Simulation summary

PBE predicts that full-Heusler Co2FeAl has a net moment of 1.25 μB per atom. Measurements on Co2FeAl (Fm-3m) find a saturation moment per atom of 1.32 μB (L2_1, 4 K).
PBEsol+U gives HfTiSe4 (space group P21/m) a mean electron mass of 0.40 electron masses.
PBE predicts that sulvanite-type Cu3NbS4 (space group #215) has a bulk modulus of 39 GPa.
GFN1-xTB (tight binding) predicts that hexagonal diamond Si has an elastic constant C33 of 171.1 GPa, an elastic constant C44 of 34.59 GPa, a Poisson's ratio (Hill average) of 0.271, a Vickers hardness (empirical estimate) of 6.768 GPa, a longitudinal speed of sound in a polycrystal of 8.208 km/s and a transverse speed of sound in a polycrystal of 4.601 km/s. Measurements on Si (Fd-3m) find a longitudinal speed of sound of 8.99 km/s (single crystal). Measurements on Si (amorphous) find a Poisson's ratio of 0.22 (298 K). Measurements on Si (cubic, Fd-3m) find a transverse speed of sound of 5.344 km/s (0 K). Measurements on Si (diamond, Fd-3m) find a Knoop hardness of 1150 kgf/mm² (300 K).
PBE gives CoPtCu6 (space group #187) ((0001) in-plane biaxial strain of +1.5%, no out-of-plane cell relaxation) a mean distance to the nearest neighbour of 2.601 Å, a shortest distance from Pt to its first shell of neighbours of 2.631 Å and a longest distance from Pt to its first shell of neighbours of 2.646 Å.
optB88-vdW predicts that Sn4ZrSe10 (space group #164) has a hole mass (harmonic mean over directions) of 0.499 m_e.
GFN1-xTB (tight binding) gives TiN (+1% (001) biaxial strain) an energy relative to the unstrained cell of 2.543 meV/atom and a mean in-plane stress, positive in tension of 3.679 GPa.
PBEsol predicts that K2LiVS4 (space group #70) (+2% (001) biaxial strain) has a hole mass (harmonic mean over directions) of 1.792 m_e, an energy relative to the unstrained cell of 1.693 meV/atom and a mean in-plane stress, positive in tension of 0.683 GPa.
rigid-ion Morse (force field) gives Al2O3 (space group Pna21) a volume of 8.7 Å³ per atom. In experiments on it, the volume is 9.03 Å³/atom (diffraction).
vdW-DF-cx predicts that Sr2RuSnO6 (space group #123) has a calculated band gap of 0.00 eV.
PBE gives ScGaO3 (space group C2/m) a density of 4.433 g/cm³, a mean distance to the nearest neighbour of 1.909 Å, a lattice constant a of 12.97 Å, a lattice constant b of 3.198 Å, a lattice constant c of 6.013 Å and a β of the conventional cell of 102.4 °.
PBEsol predicts that Sc3InAl2N6 (space group Cm) (+1.5% biaxial strain in the (001) plane) (remark: doubtful) has a mean electron mass of 0.50 electron masses.
MACE-MPA-0 (machine-learned potential) predicts that In5AlPSb5 (space group Cm) (+2% uniaxial strain along [100]) has a volume of 33.4 Å³ per atom.
PBEsol predicts that Ti2HfCN2 (space group Imm2) (-0.5% uniaxial strain along [100]) has a lattice constant a of 3.064 Å, a lattice constant b of 4.338 Å, a lattice constant c of 9.260 Å, a density of 8.479 g/cm³, a mean distance to the nearest neighbour of 2.132 Å and a shortest distance from Hf to its first shell of neighbours of 2.169 Å.
PBE+D3(BJ) gives Sb2Se3 (space group #62) (uniaxial [001] strain of -1%) a lattice constant a of 11.72 Å, a lattice constant b of 4.001 Å, a lattice constant c of 11.20 Å, a density of 6.079 g/cm³, a mean distance to the nearest neighbour of 2.695 Å and a shortest distance from Se to its first shell of neighbours of 2.645 Å. Experimentally, Sb2Se3 (Pnma) has a = 11.781, b = 3.977, c = 11.631 Å (powder X-ray diffraction, on the paper's own axes). Experimentally, unstrained Sb2Se3 (orthorhombic, Pnma) has a density of 5.81 g/cm³.
PBE gives BaSrHfZrO6 (space group #216) a volume of 14.7 Å³ per atom.